Simulation summary

## hexagonal diamond Si (P63/mmc), +0.8% uniaxial strain along [0001]
modified Tersoff (force field) results
lowest zone-centre optic mode frequency (negative when imaginary): 198.4 cm-1

## cubic PbSrTiZrO₆ (F4̄3m)
SevenNet-l3i5 (machine-learned potential) results
lowest zone-centre optic mode frequency (negative when imaginary): -136.2 cm-1

## tetragonal Bi₄P (I4/mmm)
PET-OMAD-S (machine-learned potential) results
remark: doubtful: it relaxed to a cell whose proportions differ from the given one's by over 8%
lowest zone-centre optic mode frequency (negative when imaginary): -85.09 cm-1

## MgCdZn4O6 (P2/m)
GGA-PBEsol results
lowest zone-centre optic mode frequency (negative when imaginary): 100.8 cm-1

## SiGe5P8 (Pm)
MACE-MPA-0 (machine-learned potential) results
lowest zone-centre optic mode frequency (negative when imaginary): -110.2 cm-1

## tetragonal TlSbO₂ (P4mm), biaxially strained by -1.5% in the (001) plane
PBE+D3(BJ) results
lowest zone-centre optic mode frequency (negative when imaginary): 79.47 cm-1
average electronic part of the relative permittivity: 7.270
orientationally averaged refractive index in the long-wavelength limit: 2.696

## tetragonal Mg₂ScBiO₆ (P4/mmm)
MACE-MPA-0 (machine-learned potential) results
lowest zone-centre optic mode frequency (negative when imaginary): -241.5 cm-1

## trigonal ScBN₂ (P3̄m1)
rev-vdW-DF2 results
lowest zone-centre optic mode frequency (negative when imaginary): -64.80 cm-1

## trigonal Hf₃Nb₃CN₅ (P3m1)
PET-OMat-S (machine-learned potential) results
lowest zone-centre optic mode frequency (negative when imaginary): 67.68 cm-1

## LiGaS2 (P3m1)
SevenNet-l3i5 (machine-learned potential) results
lowest zone-centre optic mode frequency (negative when imaginary): 23.78 cm-1

## antiperovskite Ca₃PbO, under uniaxial strain of -1% in the [110] direction
GGA-PBEsol results
lowest zone-centre optic mode frequency (negative when imaginary): 102.6 cm-1

## SnGeSSe3 (P3m1)
PET-OMat-S+D3(BJ) (machine-learned potential) results
lowest zone-centre optic mode frequency (negative when imaginary): 27.10 cm-1

## rhombohedral Cd₄SSeTe₂ (R3m)
Stillinger-Weber (force field) results
lowest zone-centre optic mode frequency (negative when imaginary): 41.77 cm-1

## tetragonal Cs₂PdCl₄ (P4/mmm)
MACE-MPA-0 (machine-learned potential) results
lowest zone-centre optic mode frequency (negative when imaginary): 40.51 cm-1

## GaAl7P8 (Pm), +2% uniaxial strain along [010], other dimensions held
GGA-PBEsol results
lowest zone-centre optic mode frequency (negative when imaginary): 92.35 cm-1
average electronic part of the relative permittivity: 8.689
orientationally averaged refractive index in the long-wavelength limit: 2.948

## orthorhombic CrNO₄ (Cmcm)
SevenNet-0 (machine-learned potential) results
remark: doubtful: it relaxed to a cell whose proportions differ from the given one's by over 8%
lowest zone-centre optic mode frequency (negative when imaginary): 108.6 cm-1

## TiSi (Cmmm)
GGA-PBEsol results
lowest zone-centre optic mode frequency (negative when imaginary): 141.3 cm-1

## tetragonal CsNaMgSe₂ (P4̄m2)
PET-OMat-S+D3(BJ) (machine-learned potential) results
lowest zone-centre optic mode frequency (negative when imaginary): -56.75 cm-1

## Ta2Si3C5 (R3m)
PET-OMat-S (machine-learned potential) results
lowest zone-centre optic mode frequency (negative when imaginary): 68.80 cm-1

## 15R-SiC (R3m), biaxially strained by -1% in the (0001) plane
GGA-PBEsol results
lowest zone-centre optic mode frequency (negative when imaginary): 161.1 cm-1
average electronic part of the relative permittivity: 7.148
orientationally averaged refractive index in the long-wavelength limit: 2.674
ne − no: 0.068
experiment: SiC (15-layer polytype, R3m): size of the birefringence = 0.0474 (doped, at 584 nm, interference fringes in a prism); unstrained SiC (15R, R3m): electronic permittivity = 6.52 (in the basal plane, 300 K), refractive index = 2.65 (in the basal plane)

## monoclinic CoPtGeSi (Pm)
PET-OMat-S (machine-learned potential) results
lowest zone-centre optic mode frequency (negative when imaginary): 74.54 cm-1

## rhombohedral LuSc₃Ga₂Al₂O₁₂ (R3)
GGA-PBE results
lowest zone-centre optic mode frequency (negative when imaginary): 115.0 cm-1

## cubic TaCo₂ (Fd3̄m)
EAM (force field) results
lowest zone-centre optic mode frequency (negative when imaginary): 62.95 cm-1

## tetragonal B₂Te₅ (I4/m)
GGA-PBEsol results
lowest zone-centre optic mode frequency (negative when imaginary): 86.95 cm-1

## hexagonal ThPd₂H₂ (P6/mmm), constrained to the ThNi₂H₂ lattice
SevenNet-0 (machine-learned potential) results
lowest zone-centre optic mode frequency (negative when imaginary): -301.1 cm-1

## trigonal Au₂ScGaSe₄ (P3̄m1)
SevenNet-0 (machine-learned potential) results
lowest zone-centre optic mode frequency (negative when imaginary): 10.20 cm-1

## monoclinic GaAl₃N₄ (Pm), biaxially strained by +2.25% in the (001) plane
GGA-PBEsol results
lowest zone-centre optic mode frequency (negative when imaginary): 177.1 cm-1
average electronic part of the relative permittivity: 4.940
orientationally averaged refractive index in the long-wavelength limit: 2.223

## A15 V₃As, biaxially strained by +0.5% in the (110) plane
PET-OMat-S (machine-learned potential) results
lowest zone-centre optic mode frequency (negative when imaginary): 145.7 cm-1

## orthorhombic Ge₃Si₅ (Amm2), biaxially strained by +1% in the (100) plane
SevenNet-0 (machine-learned potential) results
lowest zone-centre optic mode frequency (negative when imaginary): 95.58 cm-1

## fct FePt
EAM (force field) results
lowest zone-centre optic mode frequency (negative when imaginary): 161.0 cm-1

## tetragonal TiWAl₆ (P4/mmm), biaxially strained by -2.4% in the (001) plane
PET-OMAD-S (machine-learned potential) results
lowest zone-centre optic mode frequency (negative when imaginary): 128.4 cm-1

## vacancy-ordered double perovskite Cs₂SnI₆, under uniaxial strain of -1% in the [001] direction
PET-OMAD-S+D3(BJ) (machine-learned potential) results
lowest zone-centre optic mode frequency (negative when imaginary): 12.97 cm-1